Computed values

Task: estimate the r²SCAN+U+rVV10 result for Ni6Mo2Sb2O17 (R32) (remark: the magnetic order is undecided).
Answer: max. atomic moment 1.71 Bohr magnetons, Js 0.15 T and energetic preference for ferromagnetism over the lowest-lying alternative ordering -8 meV per magnetic atom

Task: estimate the r²SCAN+rVV10 result for monoclinic CsAgHfTe3 (P2_1/m, #11).
Answer: shear modulus μ 13 GPa and Young's modulus E 33 GPa

Q: What does DFT-r2SCAN give for the (121) surface plane of orthorhombic Cu2GeTe2S (Imm2, #44)?
A: The E_surf is 0.38 J/m².

Task: estimate the DFT-r2SCAN result for tetragonal RbW30Mo12Bi4 (P4/mmm, #123).
Answer: ΔEf 0.03 eV/atom

Task: estimate the DFT-r2SCAN result for monoclinic Ge5O8 (P2_1/c, #14).
Answer: shear modulus μ 52 GPa and Young's modulus E 119 GPa

Experimentally, BaAg2GeS4 (I-42m) has a volume of 23.36 Å³/atom (diffraction).
Task: estimate the r²SCAN+rVV10 result for tetragonal BaAg2GeS4 (I-42m, #121).
Answer: cell volume per atom 23.2 Å³ per atom

Q: What does DFT-r2SCAN give for tetragonal Fe2Co4IrPt8Al (P4/mmm, #123)?
A: The shear modulus μ is 105 GPa and the Young's modulus E is 272 GPa.

Q: What does DFT-r2SCAN give for tetragonal Ga27AsN26 (I-4m2, #119)?
A: The mass density is 6.10 g/cm3, the signed distance to the hull of all other phases (positive above) is 52 meV per atom, the crystal binding energy relative to isolated atoms is 4.37 eV/atom and the total DOS at the Fermi energy is 0.02 per eV per atom.

Task: estimate the DFT-r2SCAN result for the (210) surface plane of cubic LiRuAl2 (Fm-3m, #225).
Answer: electron work function 3.87 eV

Task: estimate the DFT-r2SCAN result for the (100) surface of ScNiAl (Pnma) (no spin).
Answer: E_surf 1.84 J/m²

Q: What does DFT-r2SCAN give for tetragonal Sc2OsSi2 (P4/mbm, #127)?
A: The calculated bandgap is 0.00 eV.

Q: What does DFT-r2SCAN give for orthorhombic BaSiSeS2 (Pnma, #62)?
A: The mass density is 4.01 g/cm3 and the crystal binding energy relative to isolated atoms is 4.46 eV/atom.